Computed values

Cr3Si in Fm-3m; MS2 (remark: doubtful); V/N 11.6 Å^3/atom; vs expt.: Cr3Si (Pm-3n): volume = 11.81 Å³/atom (diffraction)
ZrHfO4 in P-4m2; r²SCAN; V/N 11.2 Å^3/atom
TaW6 in Fmmm, +2% biaxial strain in the (010) plane; SevenNet-l3i5 (machine-learned potential); V/N 16.7 Å^3/atom
As2O3 in P-3m1; AM05; V/N 11.7 Å^3/atom; vs expt.: As2O3 (P21/c): volume = 15.74 Å³/atom (diffraction)
Ti3Al in P63/mmc, +1% uniaxial strain along [0001]; LDA; V/N 15.7 Å^3/atom; vs expt.: unstrained Ti3Al (P63/mmc): volume = 16.72 Å³/atom (300 K, diffraction)
Li12Mn4SO11 in Amm2, (010) plane strained biaxially by +3%; GGA-PBEsol (remark: not the ground state); V/N 11.0 Å^3/atom
GeBr4 in P-43m, (001) plane strained biaxially by +1.5%; SevenNet-0+D3(BJ) (machine-learned potential); V/N 38.2 Å^3/atom; vs expt.: unstrained GeBr4 (P21/c): volume = 34.68 Å³/atom (93 K, diffraction)
tetragonal Be12Ti; GGA-PBE; V/N 8.6 Å^3/atom
Zr2CSi in R-3m, at 2 GPa; LAK; V/N 16.3 Å^3/atom
delta-MoN in P63mc; PET-OMAD-S (machine-learned potential); V/N 9.8 Å^3/atom; vs expt.: volume = 10.01 Å³/atom (diffraction)
ordered Al0.25Ga0.75N in Cc; GFN1-xTB (tight binding); V/N 12.8 Å^3/atom
TiNbRuAl in F-43m, pressure: 2.5 GPa; GGA-PBEsol; V/N 15.2 Å^3/atom
Ba2La2Ni4O11 in Cmmm; PBE+U; V/N 12.8 Å^3/atom
Ba2ZrTiO6 in P4/mmm, (110) plane strained biaxially by -0.8%; rigid-ion Morse (force field); V/N 13.6 Å^3/atom
YRh2Si2 in I4/mmm; SCAN; V/N 16.0 Å^3/atom
ordered Sn0.5Ge0.125Si0.375 in Pm, ε_[010] = -2%, uniaxial; GGA-PBE; V/N 28.1 Å^3/atom
ordered Mg0.5Zn0.5Te in P-4m2; GGA-PBEsol; V/N 30.6 Å^3/atom
Bi2FeAlO6 in R-3, (0001) plane strained biaxially by -2%; GGA-PBE; V/N 11.6 Å^3/atom
Ge2SiN4 in Imma; GGA-PBEsol; V/N 9.4 Å^3/atom
antifluorite Li2Te in Fm-3m, +0.75% uniaxial strain along [001]; rSCAN; V/N 23.3 Å^3/atom; vs expt.: unstrained Li2Te (Fm-3m): volume = 22.93 Å³/atom (diffraction)
SrCaAsI in Pmm2, -0.5% biaxial strain in the (001) plane; GGA-PBEsol; V/N 43.1 Å^3/atom
Hf3Nb2WN6 in Cmmm; GGA-PBEsol; V/N 10.8 Å^3/atom
Mn6AlGaC2 in Fm-3m, ε_[111] = +1.6%, uniaxial; CHGNet 0.3.0 (machine-learned potential); V/N 11.0 Å^3/atom
Al4P3As in I-42m, -1% biaxial strain in the (001) plane; MACE-MPA-0 (machine-learned potential); V/N 21.1 Å^3/atom
Ni3Ag3Al2 in Pmm2; LDA; V/N 13.2 Å^3/atom
face-centered cubic Mg; GGA-PBEsol; V/N 22.6 Å^3/atom; vs expt.: Mg (P63/mmc): volume = 23.24 Å³/atom (diffraction)
trigonal Te in P3121; PBEsol+D4; V/N 30.8 Å^3/atom; vs expt.: volume = 33.94 Å³/atom (diffraction)
NiAgSi4 in P4/mmm; GGA-PBEsol; V/N 15.4 Å^3/atom
PbZrO3 in I4/m; r²SCAN; V/N 17.3 Å^3/atom; vs expt.: PbZrO3 (Pbam): volume = 14.27 Å³/atom (100 K, diffraction)
CoBi2TiO6 in C2/c; PBE+U; V/N 12.8 Å^3/atom
La2ScV in Pmm2; PET-OMat-S (machine-learned potential); V/N 27.6 Å^3/atom
cubic PbTiO3 in Pm-3m, started as Pmmm; LDA+U; V/N 12.0 Å^3/atom; vs expt.: PbTiO3 (P4mm): volume = 12.63 Å³/atom (diffraction)